Computed values

Calculations on Y4Po3Te (space group Pm-3m) with PBEsol yield a bulk modulus K of 62 GPa.
With PBEsol+DMFT, we obtain for Lu₃Co₂Zn (space group P4/mmm) a long-time d-shell moment in the paramagnet (maximum over sites) of 0.310 μ_B, a highest instantaneous on-site magnetic moment of the d electrons of 1.457 μ_B and an effective mass enhancement of 1.567.
Calculations on NbPd2 (space group Immm) with r2SCAN yield a D(E) averaged from about 0.2 eV below to about 0.2 eV above E_F of 0.592 states/eV per atom and a mean Fermi speed of 5.689 10⁵ m/s.
With PET-OMat-S (machine-learned potential), we obtain for KVS₂O₈ (space group C2/m) a minimum optical phonon frequency ω_min at the Γ point (imaginary modes negative) of 59.51 cm^-1.
Calculations on W2MoRh (space group R-3m) with HSE06 yield a calculated VBM–CBM gap of 0.00 eV.
Calculations on NpCuSbO (space group P4/nmm) (+5.4% shear strain between [110] and [001]) with HSE06 yield a net magnetic moment μ of 0.81 Bohr magnetons per atom.
With HSE06, we obtain for gamma′-Ni3Al (space group Pm-3m) a D(E) averaged from about 0.2 eV below to about 0.2 eV above E_F of 0.220 states/eV per atom, a spin polarisation in the vicinity of the Fermi level of 19.95 %, a shear modulus (VRH average) of 86.12 GPa, a Hill-averaged Young's modulus of 223.1 GPa, an elastic constant C11 of 240.4 GPa and an elastic constant C12 of 152.1 GPa. Measurements on it find a shear modulus of 77.8 GPa (L1_2), a Young's modulus of 203.1 GPa (L1_2), a C11 of 230 GPa and a C12 of 148 GPa (γ').
With MACE-MPA-0 (machine-learned potential), we obtain for In₃AuAl₃Ge₂ (space group P6̄2m) (-1.2% biaxial strain in the (10-10) plane) an E_strained − E_unstrained of 0.868 meV atom⁻¹ and a mean biaxial stress (tension positive) of -0.540 GPa.
With PBEsol, we obtain for CaYLi₂Sn₂ (space group P3̄m1) a minimum optical phonon frequency ω_min at the Γ point (imaginary modes negative) of 90.01 cm^-1.
With MACE-MPA-0 (machine-learned potential), we obtain for B₅N₃As₂ (space group Cm) (+2% biaxial strain in the (001) plane) a volume of 9.0 Å³ per atom.
Calculations on CaLa₂SnO₆ (space group R3̄) with HSE06 yield a calculated direct band gap of 6.141 eV and a hole effective mass m_h* harmonically averaged over directions of 1.240 mₑ.
With PET-OMat-S (machine-learned potential), we obtain for χ-WCo₃ (+1.6% biaxial strain in the (10-10) plane) a volume of 11.8 Å³ per atom. Measurements on unstrained WCo3 (P63/mmc) find a volume of 11.69 Å³/atom (diffraction).
Calculations on Rb2SrZn2S4 (space group C2/m) (on the lattice of Rb2CaZn2S4) with SevenNet-0 (machine-learned potential) yield a bulk modulus K of 33 GPa.
Calculations on La₂PbHfO₆ (space group R3) with LAK yield a threshold energy for strong absorption (10 per micrometer) of 3.796 eV, a spectral reflectance at 589 nm of 14.22 %, a RI at 589 nm of 2.211, an absorption index k at 589 nm of 0.000, a RI at 193 nm of 2.440 and an absorption index k at 193 nm of 1.423.
Calculations on BeCd4Se5 (space group I-4) with GLLB-SC yield a hole effective mass m_h* harmonically averaged over directions of 0.301 mₑ.
With r²SCAN+rVV10, we obtain for Pb₄HgSe₂Te₃ (space group I4mm) a D(E) averaged from about 0.2 eV below to about 0.2 eV above E_F of 0.323 states/eV per atom.